Simulation summary

PdNiGe in #129 was studied in DFT (PBE), where its atomic volume equals 14.0 Å³ per atom.

Within HSE06@PBE, the (110) facet of chalcopyrite MgSnAs2 (6.5 Å thick) is found to have a calculated VBM–CBM gap of 1.04 eV.

A free-standing 2D crystal of HfSnS4 in #12 (1 monolayer) was studied in DFT (PBEsol), where its EA equals 6.20 eV.

Within DFT (PBE), Ti2S3O in #38 is found to have a calculated VBM–CBM gap of 0.00 eV.

Within DFT-LDA, the (10-10) facet of 2H-AlP (6.7 Å thick) is found to have a surface formation energy of 0.96 J m⁻².

Within WC, the (100) facet of LaPd2As2 in #139 (4.3 Å thick) (remark: doubtful: it includes the strain energy of another functional's geometry) is found to have a surface formation energy of 1.11 J m⁻².

TiGeN2O in #9 was studied in revPBE (remark: doubtful: it includes the strain energy of another functional's geometry), where its E_mix (ref. Ti2N2O and Ge2N2O, both Cmc21) equals 25.26 meV atom⁻¹.

Within DFT (PBEsol), substitutional Si on the P site (Si_P) in high-temperature tetragonal NbPO5 (site fraction 1/4) is found to have a lattice parameter along the a axis of 6.486 Å, a c lattice constant of 4.039 Å, an average bond length at the dopant site (4 nearest neighbors) of 1.622 Å and a change in average atomic volume of 0.763 %.

A film, in (100) orientation, of CoAl6 (~9 Å thick ({310} of the parent cubic lattice)) was studied in r2SCAN+rVV10, where its workfunction equals 4.21 eV.

Within DFT (PBEsol), the (11-20) facet of CdInAlO4 in #160 (8.3 Å thick) is found to have a surface formation energy of 0.94 J m⁻².

Within optB88-vdW, the (100) facet of MnP-type CrP (5.3 Å thick) (remark: doubtful: it includes the strain energy of another functional's geometry) is found to have a surface formation energy of 2.74 J m⁻².

Within DFT-LDA, substitutional Al on the Y site (Al_Y) in ordered YSc0.5Ga0.5N2 in #166 (site fraction 1/8) is found to have a calculated widest gap in the density of states around EF of 0.710 eV and a calculated E_LUMO − E_HOMO of 0.710 eV.

Within DFT (PBEsol), the (110) facet of VFe in #221 (4.0 Å thick) is found to have a total magnetic moment per atom of 0.01 μ_B/atom.

The (001) facet of NiAl2 in #71 (12.0 Å thick) was studied in DFT (PBE), where its density of states within about 0.2 eV of the Fermi energy equals 0.510 states/eV per atom.

Within RPBE, a (001) film of In2Sn (about 7 Å thick ({110} on the underlying tetragonal axes), with Cd for the outermost In) is found to have a workfunction of 3.87 eV.

A film, in (100) orientation, of VO2 (thickness ≈ 9 Å) was studied in DFT (PBE), where its density of states within about 0.2 eV of the Fermi energy equals 0.409 states/eV per atom, its spin polarisation of the electronic states near the Fermi level equals 98.01 % and its maximum local spin moment equals 1.002 μ_B.

Within DFT (PBEsol), substitutional Te on the I site (Te_I) in a sheet of MgBrI (site fraction 1/12) is found to have a workfunction of 5.56 eV.

A film, in (10-10) orientation, of GaSb (≈8 Å thick, Sb → As substitution at the outermost Sb sites) was studied in DFT (PBEsol), where its ionisation energy equals 5.11 eV.

A neutral I vacancy (V_I) (next to 2 Cd and 1 Mg) in a sheet of ordered Mg0.5Cd0.5I2 (36-atom supercell) was studied in DFT (PBEsol), where its workfunction equals 3.75 eV.

Within DFT-LDA, substitutional As on the Se site (As_Se) in ordered MoSe0.5Te1.5 in #156 (site fraction 1/4) (remark: doubtful: it includes the strain energy of another functional's geometry) is found to have a ΔE_sub of 1.08 eV.

The (001) facet of TeO2 in #96 (5.6 Å thick) was studied in DFT (PBEsol), where its average nearest-neighbor distance ⟨dNN⟩ equals 1.891 Å, its geometric slab thickness excluding atomic radii equals 4.070 Å and its minimum distance between any two atoms equals 1.830 Å.

YSc5N6 in #12 was studied in DFT (PBE), where its shear modulus (VRH average) equals 144.2 GPa, its E_Hill equals 344.8 GPa, its ν_VRH equals 0.195, its polycrystalline longitudinal sound velocity equals 9.127 km/s, its speed of sound (shear waves, polycrystal) equals 5.617 km/s and its ΘD (elastic) equals 805.1 K.

Within DFT (PBEsol), FeCoTi2 in Fm-3m is found to have a volumetric mass density of 6.980 g/cm3, an average nearest-neighbor distance ⟨dNN⟩ of 2.534 Å, a lattice parameter along the a axis of 5.851 Å, an average bond length from Fe to its 8 closest atoms of 2.534 Å and an average bond length from Co to its 8 closest atoms of 2.534 Å.

Within WC, LiFe2ZnAs2 in #99 is found to have a density of states within about 0.4 eV of the Fermi energy of 0.626 states/eV per atom.

The (11-20) facet of ordered Ga0.5Al1.5O3 in #148 (4.8 Å thick) was studied in PBE+D3(BJ) (remark: doubtful: it includes the strain energy of another functional's geometry), where its surface formation energy equals 1.90 J m⁻².

Within PBEsol+D3(BJ), a film, in (110) orientation, of InSb (≈9 Å thick, Sb → As substitution at the outermost Sb sites) is found to have an EA of 3.97 eV.

Within SevenNet-0 (machine-learned potential), CoPtNi in #156 is found to have a C44 of 67.84 GPa and a ν_VRH of 0.360.

Within PW91, a neutral Si vacancy (V_Si) (site 2 of 2) in TaSiC2 in #156 (biaxial ε∥ = +1.5%, (0001) plane in the ordered lattice's basis, cell size 32 atoms, μi at pure-element values) (remark: doubtful: it includes the strain energy of another functional's geometry) is found to have a formation enthalpy of 5.10 eV.

Ga2Te5 in I4/m was studied in r2SCAN+D3(BJ), where its calculated minimum direct band gap equals 1.359 eV. In the lab, Ga2Te5 (I4/m) shows a smallest direct gap of 1.36 eV (film, optical absorption corrected for scattering).

Within PET-OMat-S (machine-learned potential), the (001) surface of FeSe2 in Pa-3 (8.6 Å film) is found to have a surface formation energy of 0.79 J m⁻².

Within DFT (PBEsol), the (100) facet of PbFCl-type BaFI (6.9 Å thick) is found to have an ionisation energy of 4.83 eV.

A free-standing 2D crystal of alpha-PbO in #129 (4L) was studied in HSE06@PBE, where its ionisation energy equals 4.81 eV.